DFT results

tetragonal Gd2AsN in P4/mmm, tetragonal by DFT (PBEsol) (remark: without LO-TO splitting) -> top zone-centre optical mode 243 cm⁻¹
rhombohedral Sr2CuAl in R3m, rhombohedral, on the lattice of Sr2PtAl by DFT (PBEsol) (remark: without LO-TO splitting) -> top zone-centre optical mode 266 cm⁻¹
orthorhombic CGe2Si2 in Imm2, orthorhombic by DFT (PBEsol) (remark: without LO-TO splitting) -> top zone-centre optical mode 582 cm⁻¹
orthorhombic InSbS3 in Cmc2_1, orthorhombic, +2.4% uniaxial strain along [010], other dimensions held by r2SCAN+D3(BJ) (remark: without LO-TO splitting) -> top zone-centre optical mode 318 cm⁻¹
hexagonal ZnTe (zinc telluride) in P6_422, hexagonal, +0.75% uniaxial strain along [0001] by WC (remark: without LO-TO splitting) -> top zone-centre optical mode 200 cm⁻¹; vs observed: unstrained ZnTe (F-43m): highest zone-centre phonon 176.8 cm⁻¹ (inelastic neutron scattering at room temperature)
monoclinic InSiTe3 in C2/m, monoclinic by DFT-LDA (remark: without LO-TO splitting) -> top zone-centre optical mode 480 cm⁻¹
SrPdAl3 in I4mm, +3.38% shear strain between [001] and [110] by r2SCAN meta-GGA (remark: without LO-TO splitting) -> top zone-centre optical mode 310 cm⁻¹
A15 trichromium silicide by r2SCAN meta-GGA (remark: without LO-TO splitting) -> top zone-centre optical mode 429 cm⁻¹
triclinic Bi4O7 in P-1, triclinic, -1% biaxial strain in the (001) plane by DFT (PBEsol) (remark: without LO-TO splitting) -> top zone-centre optical mode 624 cm⁻¹
CdHgBe4S6 in P3m1 by HSE06 hybrid DFT (remark: without LO-TO splitting) -> top zone-centre optical mode 657 cm⁻¹
tetragonal Fe4Al3 in I4/mmm, tetragonal, +4.5% uniaxial strain along [001], other dimensions held by MEAM (force field) (remark: without LO-TO splitting) -> top zone-centre optical mode 334 cm⁻¹
monoclinic TlNaCdO2 in C2/m, monoclinic by HSE06 hybrid DFT (remark: without LO-TO splitting) -> top zone-centre optical mode 511 cm⁻¹